Simulation summary

| Crystal | Space group | Case | measured | Method | Remark | Volume [Å³ per atom] |
|---|---|---|---|---|---|---|
| ordered Hg₀.₂₅Zn₀.₅Cd₀.₂₅S₀.₂₅Se₀.₇₅ | Cm, monoclinic | -1.5% (001) biaxial strain | - | DFT-HSE06 | - | 24.8 |
| KNaTa2O6 | Fm-3m | -3% biaxial strain in the (001) plane | - | DFT-r2SCAN | - | 11.9 |
| NaAg2BiBrCl5 | P1 | - | - | DFT-r2SCAN | - | 26.8 |
| ordered Y₂In₀.₅Al₀.₅ | P6̄m2, hexagonal | - | - | HSE12 | - | 27.7 |
| ZrGe | Cmcm | +1.5% biaxial strain in the (001) plane | - | SCAN | - | 18.9 |
| In3AlAs4 | Pmm2 | - | - | SCAN+rVV10 | - | 26.5 |
| 2H-NiBaO₃ | P6₃/mmc, hexagonal | -1% [0001] uniaxial strain | unstrained NiBaO3 (P63/mmc): volume = 13.20 Å³/atom (diffraction) | DFT-PBEsol | - | 12.8 |
| NbTiFe | Imma | - | - | DFT-r2SCAN | doubtful | 15.3 |
| Sn₂CaSb | P4/mmm, tetragonal | -1.5% (001) biaxial strain | - | r2SCAN+D3(BJ) | - | 26.1 |
| PbS₂ | Fd3̄m, cubic | - | - | DFT-r2SCAN | - | 26.4 |
| ordered Ta₀.₅Nb₀.₅N | P6̄2m, hexagonal | - | - | PET-OMAD-S (machine-learned potential) | - | 10.7 |
| ZrSc₂N₃ | Immm, orthorhombic | -0.5% [010] uniaxial strain | - | DFT-PBEsol | - | 11.3 |
| ordered Cs₂AuSb₀.₅As₀.₅ | Amm2, orthorhombic | - | - | PBEsol+D3(BJ) | - | 34.7 |
| TaMoN | P4/nmm, tetragonal | - | volume = 12.34 Å³/atom (diffraction) | r2SCAN+rVV10+SOC | - | 12.6 |
| Zn₂Cu₃Sb | P3̄m1, trigonal | - | - | DFT-HSE06 | - | 15.3 |
| stannite-type CdCu₂GeTe₄ | - | - | - | DFT-r2SCAN | - | 28.7 |